{"compound": "manganese diselenide", "space_group": "Pa3̄", "method": "DFT-LDA", "crystallographic density D_x [g cm⁻³]": 7.458, "average nearest-neighbour interatomic distance [Å]": 2.376, "cell parameter a [Å]": 5.745, "average Mn-site bond length (6 nearest neighbors) [Å]": 2.376}
{"compound": "BN", "space_group": "P-6m2", "system": "started as WC type", "method": "r²SCAN", "DOS within ~0.2 eV of E_F [states/eV per atom]": 0.209, "average Fermi velocity [10⁵ m/s]": 9.170}
{"compound": "NaI", "space_group": "Fm-3m", "method": "DFT-LDA", "remark": "without LO-TO splitting", "highest phonon wavenumber at q = 0 (without LO–TO splitting) [cm-1]": 131, "expt.": "NaI (Fm-3m): highest zone-centre phonon 115 cm⁻¹ (film, far-infrared transmission)"}
{"compound": "Ti₃CN₂", "space_group": "Cmcm", "method": "PET-OMat-S (machine-learned potential)", "VRH shear modulus G [GPa]": 180.6, "polycrystalline Young's modulus (Hill) [GPa]": 437.3, "highest Gamma-point phonon wavenumber of the calculated cell [cm-1]": 635.6, "total-energy difference E − E(ordered Cmmm) [meV atom⁻¹]": -1.773, "ν_VRH": 0.210, "longitudinal wave velocity of the polycrystalline aggregate [km s⁻¹]": 9.746}
{"compound": "Zr₂Si₃C₅", "space_group": "R3m", "method": "GGA-PBE", "calculated energy gap [eV]": 0.8}
{"compound": "germanium(IV) nitride", "space_group": "I4̄3d", "system": "6 GPa", "method": "GGA-PBEsol", "mean atomic volume [Å³ per atom]": 11}
{"compound": "Fe₆ZnGe", "space_group": "P2/m", "method": "GGA-PBE", "mean atomic volume [Å³ per atom]": 12}
{"compound": "GeHf₂O₆", "space_group": "C222", "method": "r²SCAN", "electron effective mass [mₑ]": 0.63}
{"compound": "Sc₃Si₂N₃O₄", "space_group": "I4̄m2", "system": "7.5 GPa", "method": "r²SCAN", "(V − V_0)/V_0 [%]": -2.773}
{"compound": "AgCu₂Sn", "space_group": "F4̄3m", "method": "PET-OMat-S (machine-learned potential)", "formation energy from the elements [eV/atom]": 0.1}
{"compound": "Mg₂SnSe₃", "space_group": "Immm", "method": "MACE-MPA-0+D3(BJ) (machine-learned potential)", "K_0 [GPa]": 61}
{"compound": "In₂BAl₃N₆", "space_group": "Cm", "method": "SevenNet-0 (machine-learned potential)", "remark": "without LO-TO splitting", "highest phonon wavenumber at q = 0 (without LO–TO splitting) [cm-1]": 909}
{"compound": "lithium hexafluoroplatinate(IV)", "space_group": "P4₂/mnm", "method": "PW91", "remark": "doubtful", "electron effective mass [mₑ]": 2.20}
{"compound": "AlBN₂", "space_group": "Cm", "method": "GGA-PBEsol", "cell parameter a [Å]": 11.27, "cell length b [Å]": 2.667, "lattice constant c [Å]": 4.900, "crystallographic density D_x [g cm⁻³]": 3.161, "average nearest-neighbour interatomic distance [Å]": 1.587, "conventional unit cell angle β [degrees]": 110.1}
{"compound": "TiNbS4", "space_group": "P-4m2", "method": "MACE-MPA-0 (machine-learned potential)", "softest optical mode frequency at q = 0 (negative if unstable) [cm-1]": 51.21}
{"compound": "Zr₂N", "space_group": "P4₂/mnm", "method": "optB88-vdW", "DOS within ~0.2 eV of E_F [states/eV per atom]": 0.534}
{"compound": "cobalt metavanadate", "space_group": "C2/m", "method": "DFT-LDA", "largest single-site spin moment (m_max) [μ_B]": 2.357, "expt.": "ordered moment 4.77 μB (for Co, 4 K, neutron powder diffraction)"}
{"compound": "SnWO5", "space_group": "Pmn21", "method": "GGA-PBEsol", "remark": "doubtful", "hole effective mass (harmonic mean over directions) [mₑ]": 2.343}
{"compound": "CoMn", "space_group": "P6̄m2", "method": "MACE-MPA-0 (machine-learned potential)", "formation energy from the elements [eV/atom]": 0.0}
{"compound": "Ti₂V₃Ga₃", "space_group": "P6₃/mcm", "method": "GGA-PBE", "largest single-site spin moment (m_max) [μ_B]": 0.290}
{"compound": "t-zirconium oxide", "method": "GGA-PBEsol", "mean atomic volume [Å³ per atom]": 11, "expt.": "volume 11.13 Å³/atom (diffraction)"}
{"compound": "ThSbS", "space_group": "P4/nmm", "method": "r²SCAN+SOC", "formation energy from the elements [eV/atom]": -1.5}
{"compound": "LuMn₅", "space_group": "P6/mmm", "system": "constrained to the LuNi₅ lattice", "method": "LDA (VWN)", "net spin moment [μB per atom]": 0.0}
{"compound": "VSnSe₄", "system": "ultrathin sheet", "method": "GGA-PBE", "remark": "doubtful", "spin polarization around the Fermi energy [%]": 56.27, "largest single-site spin moment (m_max) [μ_B]": 0.931}
{"compound": "AcN", "space_group": "P63mc", "system": "+1.5% biaxial strain in the (0001) plane", "method": "r²SCAN", "remark": "without LO-TO splitting", "highest phonon wavenumber at q = 0 (without LO–TO splitting) [cm-1]": 366}
{"compound": "ZnCd₂WN₄", "space_group": "Pc", "system": "(001) biaxial strain, ε = +0.75%", "method": "PBE0@PBE", "calculated E_g (direct) [eV]": 3.318}
{"compound": "Sc₃GaAl₂N₆", "space_group": "Amm2", "system": "(100) biaxial strain, ε = +1.2%", "method": "r²SCAN", "mean atomic volume [Å³ per atom]": 12}
{"compound": "CaCdF₂I₂", "space_group": "R3̄m", "method": "PET-MAD-S 1.6+D3(BJ) (machine-learned potential)", "softest optical mode frequency at q = 0 (negative if unstable) [cm-1]": -72.87}
{"compound": "ordered Si₀.₅Sn₀.₅", "space_group": "Fm3̄m", "method": "MACE-MPA-0 (machine-learned potential)", "energy difference ΔE with respect to the P3̄m1 phase [meV atom⁻¹]": 170.8}
{"compound": "orthorhombic perovskite lanthanum manganite", "system": "(001) biaxial strain, ε = -0.8%", "method": "r²SCAN", "DOS within ~0.4 eV of E_F [states/eV per atom]": 0.113, "spin polarization around the Fermi energy [%]": 99.82, "largest single-site spin moment (m_max) [μ_B]": 3.756, "energy relative to the unstrained structure [meV atom⁻¹]": 1.418, "mean in-plane stress σ_∥ (positive = tensile) [GPa]": -1.919, "expt.": "unstrained LaMnO3 (orthorhombic, Pnma): ordered moment 3.7 μB (for Mn, 4.2 K)"}
{"compound": "MnCoSe", "space_group": "F4̄3m", "system": "constrained to the MnCoTe lattice", "method": "DFT-LDA", "net spin moment [μB per atom]": 1.3}
{"compound": "Ti3VC2N2", "space_group": "R3m", "system": "-4.5% biaxial strain in the (0001) plane, other dimensions held", "method": "GGA-PBE", "DOS within ~0.2 eV of E_F [states/eV per atom]": 0.362}